Formula  Space group  System  Theory  Remark  Result  expt.
zinc rhenium fluoride ZnReF₆  R3̄  -  r2SCAN  -  G-modulus 24.4 GPa; elastic modulus (E) 57.1 GPa; negative ratio of transverse to axial strain 0.17; theoretical density 5.85 g/cm³; bulk modulus under hydrostatic loading 24.7 GPa; Ranganathan–Ostoja-Starzewski anisotropy index 3.6  -
strontium nickel copper antimonide Sr₂NiCu₃Sb₄  P4̄m2  -  r2SCAN  -  (ρλ)_max (worst transport axis) 34.9 ×10⁻¹⁶ Ω m²  -
La₈Ge₅Sb  I4̄  -  r2SCAN  -  avg. Bader charge (La) 1.39 e; avg. Bader charge (Ge) -1.88 e; avg. Bader charge (Sb) -1.69 e  -
Ca₁₀AlTi₈NbSi₁₀O₅₀  P1̄  -  r2SCAN  -  energy above the convex hull 2 meV per atom; E_coh 6.52 eV per atom; theoretical density 3.58 g/cm³  -
CaCu3Se3  R-3  -  r2SCAN  metallic, and in good metals electrons carry most of the heat  bulk/shear modulus ratio 2.49; longitudinal wave speed cL 3.97 km/s; transverse sound velocity 2.03 km/s; average speed of sound 2.27 km/s; Debye temperature 248 K; glass limit of κ_lat 0.60 W/mK  -
lanthanum vanadium selenide LaVSe₄  P1̄  -  r2SCAN+rVV10  -  atomic volume 29.0 Å^3/atom  -
yttrium molybdenum nitride YMoN₂  Pnma  -  r2SCAN  -  lightness (L*) 67; CIE a* 0.00; CIE b* -3; metric chroma C*ab 3  -
Ni9InGa2  P4/mmm  -  r2SCAN  -  distance between the nearest nickel and gallium atoms 2.48 Å; distance between nearest nickel atoms 2.49 Å; distance between the nearest nickel and indium atoms 2.55 Å  -
potassium actinium uranium selenide K₂AcUSe₄  P2/m  -  r2SCAN+rVV10  -  mean Bader basin volume V_Bader of K 21.9 Å³; mean Bader basin volume V_Bader of Ac 25.8 Å³; mean Bader basin volume V_Bader of U 23.5 Å³; mean Bader basin volume V_Bader of Se 41.1 Å³  -
palladium cadmium hydride Pd₃CdH  Pm3̄m  -  r2SCAN  -  formation energy -0.31 eV per atom  -
lanthanum gold germanide LaAuGe  P6̄m2  -  r2SCAN  -  ε2^inter(3 eV) 10; ε2^inter(5 eV) 9.6  -
Sr₃CaMn₂FeO₁₀  I4mm  -  r2SCAN+U  -  μ_Fe 3.44 μB  -
Sc8Ru2Sn  Imm2  119Sn Mössbauer spectrum  r2SCAN  -  Sn IS vs. CaSnO₃ or SnO₂ 1.75 mm/s; Sn quadrupole splitting 0.31 mm/s; electric field gradient Vzz at Sn -3.55 ×10²¹ V/m²; EFG asymmetry parameter η at the Sn site 0.57  -
C₁₄H₁₀CdN₆S₂  P1̄  -  r2SCAN+rVV10  -  mh* (DOS) 2.1 m₀; valence band effective density of states Nv at 300 K 7.5e+19 cm⁻³; splitting of the top two valence bands 0.10 eV  -
Sr₅InAl₅ intermetallic  P6̄m2  -  r2SCAN  -  ε2^inter(3 eV) 10; ε2^inter(5 eV) 4.4  -
PaNBr  R-3m  -  r2SCAN+rVV10  -  mean Bader basin volume V_Bader of Pa 18.8 Å³; mean Bader basin volume V_Bader of N 13.0 Å³; mean Bader basin volume V_Bader of Br 33.9 Å³  -
La₂Pt₃AuSn₄ intermetallic  P4̄m2  -  r2SCAN  -  mean Bader basin volume V_Bader of La 23.2 Å³; mean Bader basin volume V_Bader of Pt 26.2 Å³; mean Bader basin volume V_Bader of Au 24.2 Å³; mean Bader basin volume V_Bader of Sn 20.3 Å³  -
titanium aluminum antimonide TiAlSb  I4/mmm  -  r2SCAN  -  reflectance at 450 nm 45 %; reflectance at 550 nm 45 %; reflectance at 633 nm 46 %; reflectance at 650 nm 47 %  -
thallium copper thorium telluride Tl₂Cu₂ThTe₄  C2/m  -  r2SCAN+rVV10  -  calculated energy gap 0.67 eV  -
Y2Ag2Ga3  Cmcm  -  r2SCAN  -  n(Ga 4p) per atom summed over filled states 2.5; occupied Ga 4p band center relative to the Fermi level -2.40 eV  -
Pd₃Bi intermetallic  Pmma  -  r2SCAN  -  bare plasma frequency ωpl 3.46 eV; rms Fermi velocity ⟨v_F²⟩^(1/2) 4.27 ×10⁵ m/s; ρ0λ product 19.6 ×10⁻¹⁶ Ω m²; smallest principal plasma frequency 2.94 eV; maximum plasma frequency 4.17 eV; ρλ product along the best axis 14.3 ×10⁻¹⁶ Ω m²  -
NiCu₄Zn₄ intermetallic  I4/mmm  -  r2SCAN  -  bulk elastic modulus 143 GPa  -
MgNi₆In₅ intermetallic  Immm  -  r2SCAN  -  electric field gradient Vzz at Mg -0.05 ×10²¹ V/m²; EFG asymmetry parameter η at the Mg site 0.25; Mg quadrupolar coupling constant CQ (absolute value) 0.244 MHz; highest-frequency Mg NQR line 0.072 MHz  -
LaOSe  Cmce  -  r2SCAN  -  electron DOS mass mde 4.9 m₀; effective density of states in the conduction band at 300 K 2.7e+20 cm⁻³; spacing of the two lowest CBs 0.00 eV; hole effective mass mh* 0.58 m₀; mh* (DOS) 1.4 m₀; valence band effective density of states Nv at 300 K 4.2e+19 cm⁻³  -
RbTl2InCl6  R-3  -  r2SCAN+rVV10  -  Cl quadrupolar coupling constant CQ (absolute value) 19.7 MHz; highest-frequency Cl NQR line 9.95 MHz  -
Tl3Mn2PuSe6  C2/m  -  r2SCAN+rVV10  -  Fermi-level density of states 0.33 per eV per atom  -
Y₄SbAs₂Se  P2/m  -  r2SCAN+rVV10  -  bulk elastic modulus 79 GPa  -
Y₂AgGa₈ intermetallic  P4/mmm  -  r2SCAN  -  ε2^inter(0.5 eV) 126; ε2^inter(0.75 eV) 63; ε2^inter(1 eV) 43; ε2^inter(1.25 eV) 39; ε2^inter(1.5 eV) 33; ε2^inter(2 eV) 32  -
copper zinc tin sulfide Cu₂ZnSnS₄  P4̄2c  -  r2SCAN  -  bulk/shear modulus ratio 2.41; longitudinal wave speed cL 5.10 km/s; transverse sound velocity 2.64 km/s; average speed of sound 2.95 km/s; Debye temperature 325 K; glass limit of κ_lat 0.79 W/mK  Cu2ZnSnS4 (I-4): Debye temperature = 302 K (single crystal, calorimetric, heat capacity below 7 K)
Ni₇Pd₃ intermetallic  C2/m  -  r2SCAN  -  Fermi-level density of states 1.15 per eV per atom  -
BaRh2Zn2  I4/mmm  -  r2SCAN  -  N_5d(EF) of Ba in states/(eV·Ba atom) 0.28; N_4d(EF) of Rh in states/(eV·Rh atom) 0.43; N_3d(EF) of Zn in states/(eV·Zn atom) 0.008  -
TaNb2B4  Immm  -  r2SCAN  -  Fermi-level density of states 0.27 per eV per atom  -